DFT results

formula; space group; case; functional; remark; calculated energy gap [eV]; experiment
TiTaWVC2; Pm; 1/1 superlattice; optB88-vdW; -; 0.0; -
RbLaHf2O6; Amm2; -; PBE; doubtful; 3.5; -
Ga2NP; Pmn2_1; -; PBEsol; -; 0.0; -
In2PAs; P-4m2; -; HSEsol; -; 0.7; -
HfSiC2; P63mc; -; TPSS; -; 1.0; -
ZrSnS3Se; P3m1; -; HSE06@PBE; -; 1.2; -
SiO2; Fd-3m; -; GW (G0W0 from PBE); -; 8.5; SiO2 (amorphous, fused silica): band gap 8.9 eV
Y2GaN3; P-3m1; -; HSE06@PBE; -; 2.1; -
PbI2; -; 2D sheet, two monolayers in the same orientation, iodine above iodine; r²SCAN+D3(BJ); -; 2.8; -
EuCd2SbAs; P-3m1; 2/2 superlattice; LDA; -; 0.0; -
BiScO3; P63/mmc; -; r²SCAN; -; 1.4; -
rock-salt LiCl; Fm-3m; -; revPBE+D3(BJ); -; 6.9; band gap 9.4 eV (NaCl structure)
In2GaAlAs2P2; Pmm2; 3 + 3 superlattice; PBE0@PBE; -; 2.3; -
PdPtBiSn; P3m1; 1 + 1 superlattice; r²SCAN; -; 0.0; -
FeMo; Pm-3m; 1/1 superlattice; WC; -; 0.0; -
WMoSe2S2; P3m1; 4/4 superlattice; PBE0@PBE; -; 1.8; WMoSe2S2 (alloy, P63/mmc): optical gap 1.74 eV (nanostructure, UV-Vis absorbance)